* SrAlON (Pca2₁, No. 29): r²SCAN F_vib(50 K) 70 meV/atom, F_vib(100 K) 68 meV/atom, F_vib(200 K) 58 meV/atom, F_vib(298 K) 41 meV/atom, F_vib(600 K) -47 meV/atom, F_vib(1000 K) -217 meV/atom
* Ga₄SnSb₂Se (I-42m, No. 121): r2SCAN+rVV10 and r2SCAN frequency of the strongest IR mode 190 cm^-1, absolute infrared intensity of the most intense band 245 km/mol, IR intensity summed over all modes 1208 km/mol, highest polar LO phonon frequency 240 cm^-1
* perovskite-type NdRh₃B: r²SCAN average volume per atom 15.1 Å3/atom [expt.: volume 14.92 Å³/atom (diffraction)]
* VF₃·3H₂O (R3m, No. 160): r2SCAN+U+rVV10 mean vibrational wavenumber of the V sublattice 311 cm^-1, mean vibrational wavenumber of the O sublattice 448 cm^-1, mean vibrational wavenumber of the H sublattice 1670 cm^-1, mean vibrational wavenumber of the F sublattice 268 cm^-1
* SrIr2 (Fd-3m): r²SCAN centre wavenumber of the strongest Raman band 166 cm^-1
* AgF (P63/mmc): HSE06 + spin-orbit coupling thermoelectric power of the undoped crystal at 900 K with density-of-states scattering -769 μV/K
* Sr3Ge2N2 (P21/m): HSE06 + spin-orbit coupling thermoelectric power of the undoped crystal at 300 K with density-of-states scattering -5 μV/K, thermoelectric power of the undoped crystal at 600 K with density-of-states scattering -11 μV/K, thermoelectric power of the undoped crystal at 900 K with density-of-states scattering -17 μV/K
* marcasite FeTe₂ (Pnnm, No. 58): r²SCAN high-frequency relative permittivity 20.0, phonon contribution to the static permittivity 6.91, optical refractive index 4.47, optical birefringence 0.597, reflectance in the transparent region below the gap 0.403, α_e 13.1 Å³ per formula unit